compound, space group, system, theory, remark, result, expt.
Cl4 K2 Te1, "I4/mmm, no. 139", -, BEEF-vdW, -, bulk modulus 12 GPa, -
As3 B3 Ga1 Sb1, "P3m1, no. 156", -, BLYP, doubtful: the gap is so narrow that the bands may be crossed or inverted, calculated smallest direct gap 0.038 eV, -
Au4 Cs1 I2 Rb5, "C2, no. 5", -, DFT (PBEsol), doubtful, hole mass (harmonic mean over directions) 1.790 m_e, -
Ba1 Ni1 O4 Sr2, "C2/c, no. 15", at 5 GPa, rigid-ion Morse (force field), -, lowest optical phonon at the zone centre (negative if imaginary) -45.22 cm⁻¹, -
TaVAsP, Imm2, -, DFT (r2SCAN), -, energy of formation -0.76 eV per atom, -
CaCuO2, P4/mmm, +1.5% uniaxial strain along [110], DFT-LDA, without LO-TO splitting, top optical phonon 616 cm⁻¹, "CaCuO2 (infinite-layer, P4/mmm): highest zone-centre phonon 573 cm⁻¹ (film, 300 K, infrared reflectivity)"
CsK2AgO2, I4/mmm, -, PET-OMat-S (machine-learned potential), -, volume 25.0 Å³ per atom, -
Ag4 Au4 S1 Se3, "Cm, no. 8", -, PET-OMat-S+D3(BJ) (machine-learned potential), doubtful: it relaxed to a cell whose proportions differ from the given one's by over 8%, volume 22.9 Å³ per atom, -
BaSn2I6, R-3m, -, HISS, -, calculated band gap 2.53 eV, -
O4 Pb1 Sr3, "Amm2, no. 38", -, GW (G0W0@PBE), -, calculated band gap 2.70 eV, -
Au2 Mg1 Sn1 Te4, "I-4, no. 82", -, DFT (PBEsol), -, calculated band gap 0.00 eV, -
MoTiSiGe3, C2, -2.25% biaxial strain in the (010) plane, DFT (r2SCAN), without LO-TO splitting, top optical phonon 406 cm⁻¹, -